PBE run on CoCuSnBi in P3m1 finished: volume = 19.3 Å³/atom
r2SCAN+D3(BJ) run on trigonal selenium finished: volume = 26.8 Å³/atom [lab value: volume = 26.10 Å³/atom (diffraction)]